First-principles data

- Cs2Hg3Hf2S8 (P-1): HSE min. optical phonon freq. at Γ (imag. as negative) 16.64 1/cm
- tetragonal ordered Rb0.5Na0.5HCl2 (I422): GGA-PBEsol min. optical phonon freq. at Γ (imag. as negative) -60.20 1/cm, mean high-frequency relative permittivity 2.645, orientationally averaged refractive index in the long-wavelength limit 1.627, optical birefringence (extraordinary minus ordinary) -0.145
- trigonal MgZn2O3 (P3m1), +4.5% (0001) biaxial strain, out-of-plane dimension fixed: GGA-PBEsol min. optical phonon freq. at Γ (imag. as negative) 84.20 1/cm
- Sc3MgO (Pm-3m): HSE min. optical phonon freq. at Γ (imag. as negative) 214.8 1/cm
- tetragonal MoFe2Ni (P4/mmm), at p = 2.5 GPa: MACE-MPA-0 (machine-learned potential) min. optical phonon freq. at Γ (imag. as negative) 146.0 1/cm
- rhombohedral BaPtH2 (R-3m): PET-MAD-S 1.6 (machine-learned potential) min. optical phonon freq. at Γ (imag. as negative) 62.11 1/cm
- monoclinic ordered CdSe0.5S0.25Te0.25 (Pm): r²SCAN min. optical phonon freq. at Γ (imag. as negative) 28.49 1/cm
- Au6LiAg (Cmmm), +1.5% uniaxial strain along [010]: r²SCAN min. optical phonon freq. at Γ (imag. as negative) 48.81 1/cm
- cubic TaNiCu4 (F-43m), at the lattice parameters of TaPtCu4: HSE min. optical phonon freq. at Γ (imag. as negative) 70.95 1/cm
- Sr2CdIn3 (Cm): GGA-PBEsol min. optical phonon freq. at Γ (imag. as negative) 62.06 1/cm, dimensionless electron–phonon coupling λel-ph 0.319, average distance an electron travels between collisions at 300 K 7.856 nm
- cubic barium aluminum tantalate (Fm-3m): GGA-PBEsol min. optical phonon freq. at Γ (imag. as negative) 135.2 1/cm, mean high-frequency relative permittivity 4.715, average lattice thermal conductivity at 300 K 9.028 W m⁻¹ K⁻¹, directionally averaged lattice thermal conductivity at 300 K without isotope scattering 9.064 W m⁻¹ K⁻¹, orientationally averaged refractive index in the long-wavelength limit 2.171, optical birefringence (extraordinary minus ordinary) 0.000
- cubic MgScNiCu (F-43m): GGA-PBEsol min. optical phonon freq. at Γ (imag. as negative) 108.3 1/cm, dimensionless electron–phonon coupling λel-ph 0.346, average distance an electron travels between collisions at 300 K 7.114 nm
- monoclinic ordered LiTlS0.5Te1.5 (C2), (001)-plane biaxial strain: +0.5%: r²SCAN min. optical phonon freq. at Γ (imag. as negative) 39.63 1/cm
- cubic MgMo2S4 (Fd-3m): PET-MAD-S 1.6 (machine-learned potential) min. optical phonon freq. at Γ (imag. as negative) -379.7 1/cm
- InNiSb (F-43m): GGA-PBEsol min. optical phonon freq. at Γ (imag. as negative) 142.9 1/cm, dimensionless electron–phonon coupling λel-ph 0.247, average distance an electron travels between collisions at 300 K 12.91 nm
- trigonal ordered Sc0.5Al0.5N (P3m1), at p = 2.5 GPa: GGA-PBEsol min. optical phonon freq. at Γ (imag. as negative) 210.2 1/cm, average lattice thermal conductivity at 300 K 71.79 W m⁻¹ K⁻¹, phonon thermal conductivity perpendicular to the c-axis at 300 K 77.26 W m⁻¹ K⁻¹, lattice contribution to the c-axis thermal conductivity at 300 K 60.85 W m⁻¹ K⁻¹, directionally averaged lattice thermal conductivity at 300 K without isotope scattering 71.83 W m⁻¹ K⁻¹
- orthorhombic TaTiSi (Cmcm): MACE-MPA-0 (machine-learned potential) min. optical phonon freq. at Γ (imag. as negative) 84.73 1/cm
- orthorhombic In2Ga2N3As (Pmm2), (010)-plane biaxial strain: +3.6%: GGA-PBEsol min. optical phonon freq. at Γ (imag. as negative) 58.36 1/cm
- cubic CuPdP (F-43m): GGA-PBEsol min. optical phonon freq. at Γ (imag. as negative) 155.2 1/cm, dimensionless electron–phonon coupling λel-ph 0.670, average distance an electron travels between collisions at 300 K 4.403 nm
- hexagonal NbPt3 (P63/mmc): MACE-MPA-0 (machine-learned potential) min. optical phonon freq. at Γ (imag. as negative) 68.99 1/cm
- Hf2TiPt9 (P-3m1): PET-OMAD-S (machine-learned potential) min. optical phonon freq. at Γ (imag. as negative) 72.87 1/cm
- Al2InP3 (P6322), -3.6% biaxial strain in the (10-10) plane: GFN1-xTB (tight binding) min. optical phonon freq. at Γ (imag. as negative) 59.03 1/cm
- rhombohedral Ca2Pd3Ga (R-3m): GGA-PBEsol min. optical phonon freq. at Γ (imag. as negative) 87.14 1/cm
- rhombohedral BaZnBiBr (R-3m): PET-OMAD-S (machine-learned potential) min. optical phonon freq. at Γ (imag. as negative) 21.71 1/cm
- InAsO4 (I-4): GGA-PBEsol min. optical phonon freq. at Γ (imag. as negative) 107.6 1/cm, mean high-frequency relative permittivity 2.849, orientationally averaged refractive index in the long-wavelength limit 1.688, optical birefringence (extraordinary minus ordinary) -0.008
- Cd2ZnSSe2 (P3m1): PBEsol+D3(BJ) min. optical phonon freq. at Γ (imag. as negative) 27.84 1/cm
- Ta4W3 (I4/mmm): HSE min. optical phonon freq. at Γ (imag. as negative) 40.39 1/cm
- GaSb (R-3m): GGA-PBEsol min. optical phonon freq. at Γ (imag. as negative) 36.71 1/cm, average lattice thermal conductivity at 300 K 17.44 W m⁻¹ K⁻¹, phonon thermal conductivity perpendicular to the c-axis at 300 K 17.34 W m⁻¹ K⁻¹, lattice contribution to the c-axis thermal conductivity at 300 K 17.62 W m⁻¹ K⁻¹, directionally averaged lattice thermal conductivity at 300 K without isotope scattering 17.70 W m⁻¹ K⁻¹; vs measured: GaSb (F-43m): thermal conductivity = 40 W/(m K) (300 K); GaSb (cubic, F-43m): thermal conductivity = 0.35 W/(cm K) (298 K); GaSb (zincblende, F-43m): thermal conductivity = 0.32 W/(cm K) (single crystal, 300 K)
- NbTaAl (Imma): GGA-PBEsol min. optical phonon freq. at Γ (imag. as negative) 49.66 1/cm
- Mg4RhPd2Au (R-3m), -1% uniaxial strain along [0001]: GGA-PBEsol min. optical phonon freq. at Γ (imag. as negative) 78.02 1/cm
- anti-ThCr2Si2-type Gd2BiO2, under uniaxial strain of +1% in the [001] direction, other dimensions fixed: MACE-MPA-0 (machine-learned potential) min. optical phonon freq. at Γ (imag. as negative) 46.04 1/cm
- cubic CuHf3N4 (Pm-3m): BEEF-vdW min. optical phonon freq. at Γ (imag. as negative) 79.90 1/cm